| compound | symmetry | system | theory | remark | result | measured |
|---|---|---|---|---|---|---|
| cadmium uranate | Cmmm, no. 65 | - | hybrid DFT (HSE06) | - | calculated least direct gap 3.90 eV; calculated band gap with spin-orbit coupling 3.49 eV | - |
| Sc$_{4}$HfN$_{5}$ | I4/m, no. 87 | - | DFT (r2SCAN) | - | net magnetic moment 0.00 μB per atom | - |
| Hf$_{10}$Ga$_{3}$Sb$_{3}$ (10-10) surface | P-62m, no. 189 | - | DFT (r2SCAN) | - | work function 4.31 eV | - |
| Heusler Co2NbAl | Fm-3m | double counting: fixed, kelvin: 600 | r²SCAN+DMFT at 600 K with a fixed double counting | - | magnetic ions' share of the states at the poorer edge of the gap by DMFT, taken as 0 if there is no gap or a wide band sets it 0.00 % | - |
| Ba3(PSe4)(PO4) | P-1 | (001) surface | DFT (r2SCAN) | - | ionization potential 5.20 eV | - |
| MgZn$_{3}$S$_{4}$ | P-43m, no. 215 | - | r²SCAN+rVV10 | - | density 3.60 g/cm³; energy above competing phases 27 meV/atom; cohesive energy 3.52 eV/atom | - |
| Ta$_{2}$Nb | P-3m1, no. 164 | - | DFT (r2SCAN) | - | shear modulus 58 GPa; Young's modulus 157 GPa | - |
| Al$_{8}$SbAs$_{7}$ (110) surface | F-43m, no. 216 | - | the study of adsorption in HSE06+D4 (starting from r²SCAN's structures) | - | adsorption energy of O by HSE06+D4 -0.17 eV; adsorption energy of S by HSE06+D4 -0.43 eV; adsorption energy of O less that of S by HSE06+D4 0.264 eV | - |
| Ta2W2O11 | R-3m | - | r²SCAN+rVV10 | - | volume 15.3 Å³ per atom | - |
| Hg4I7Br | P-1 | - | hybrid DFT (HSE06) | - | calculated least direct gap 2.05 eV; calculated band gap with spin-orbit coupling 1.74 eV | - |
| Ti3IrN | Cmcm | (011) surface | DFT (r2SCAN) | - | work function 3.89 eV | - |
| HgZnS2 | I-42d | (102) surface | DFT (r2SCAN) | - | ionization potential 6.05 eV | - |
| Ge2AsTe6 | C2/c | interstitial S | r²SCAN+rVV10 | - | change of the cell's net moment with one S atom added 0.00 μB | - |
| Si$_{2}$Se | Pmmn, no. 59 | - | optB86b-vdW | - | density 3.40 g/cm³; energy above competing phases 135 meV/atom | - |
| ZnAu2F8 | P21/c | (010) surface | r²SCAN+rVV10 | - | ionization potential 8.77 eV | - |
| Li$_{2}$SnTeO$_{6}$ | Pnn2, no. 34 | - | HSE06+D3 | - | volume 10.5 Å³ per atom | volume 10.89 Å³/atom (diffraction) |
| Lu$_{7}$Bi$_{8}$MnO$_{32}$ | C2, no. 5 | - | B3LYP | - | calculated band gap 1.44 eV | - |
| ErAgTe$_{2}$ | P3m1, no. 156 | - | hybrid DFT (HSE06) | 4f levels left out | calculated least direct gap 2.51 eV; calculated band gap with spin-orbit coupling 1.51 eV | - |
| NiHfTe2 | Cmce | (010) surface, no spin | r²SCAN+rVV10 | - | work function 4.74 eV | - |
| Pb31SnSe32 | Pm-3m | - | hybrid DFT (HSE06) | - | calculated band gap 0.57 eV | - |
| Sr$_{3}$Cu$_{8}$Sn$_{4}$ (10-10) surface | P6$_{3}$mc, no. 186 | - | DFT (r2SCAN) | - | work function 2.44 eV | - |
| Ba$_{6}$La$_{2}$Al$_{4}$O$_{15}$ | Cc, no. 9 | - | DFT (r2SCAN) | - | shear modulus 44 GPa; Young's modulus 114 GPa | - |
| NaTbSe$_{2}$ (10-14) surface | R-3m, no. 166 | - | r²SCAN+rVV10 | about 1.8 eV less on a face of like energy; 4f levels left out | semilocal electron affinity 3.11 eV; semilocal ionisation energy 5.26 eV | - |
| Mg$_{8}$Hg$_{4}$Zn$_{4}$SeS$_{15}$ | Cm, no. 8 | - | r²SCANh | - | calculated band gap 2.70 eV | - |